DFT results

formula; space group; system; functional; remark; result; observed
WNb3O8; No. 71; external pressure of 5 GPa; PBEsol; -; volume per atom 11 A^3/atom; -
Na2ZnGe; Cmcm; +3.6% shear strain between [010] and [100]; PET-MAD-S 1.6 (machine-learned potential); -; "E_strain 0.950 meV atom⁻¹; shear stress τ 0.375 GPa"; -
Cd7SSe2Te4; No. 8; -; PBE; -; formation enthalpy -0.5 eV atom⁻¹; -
AlAgMn2; No. 123; spins antiparallel between neighbouring (001) planes; PBEsol; -; calculated band gap Eg 0.0 eV; -
ordered Sb2Se0.5S0.5; No. 164; -; r2SCAN+rVV10; doubtful: it includes the strain energy of another functional's geometry; formation enthalpy -0.1 eV atom⁻¹; -
ordered Sb2SeS0.5Te1.5; No. 8; +1.5% (010) biaxial strain; PET-MAD-S 1.6 (machine-learned potential); doubtful: it relaxed to a cell whose proportions differ from the given one's by over 8%; volume per atom 32 A^3/atom; -
HfBa3O5; No. 140; -; SevenNet-0 (machine-learned potential); -; "VRH shear modulus G 25.90 GPa; Young's modulus (Voigt–Reuss–Hill average) 67.44 GPa; C11 89.93 GPa; C12 27.83 GPa; C13 44.26 GPa; C33 104.6 GPa"; -
ordered Hf0.5Ti0.5S2; No. 164; uniaxially strained by +2.4% along [0001], zero transverse strain; PBE+D3(BJ); doubtful: the gap is so narrow that the bands may be inverted; harmonic mean of the directional hole effective masses 0.282 m0; -
ScLaS3; No. 62; -0.75% (010) biaxial strain; PBE; -; calculated Eg (direct) 1.757 eV; -
rhombohedral SbI3; R-3; +3% biaxial strain in the (0001) plane; PBE+D3; -; volume per atom 42 A^3/atom; unstrained SbI3 (R-3): volume 42.20 Å³/atom (diffraction)
PbSn2La; No. 123; -; LAK; -; D(E) averaged from about 0.2 eV below to about 0.2 eV above EF 0.568 states/eV per atom; -
InTe; No. 12; -; PBE+D3(BJ); -; avg. NN distance at the Te site (3 neighbors) 2.920 Å; -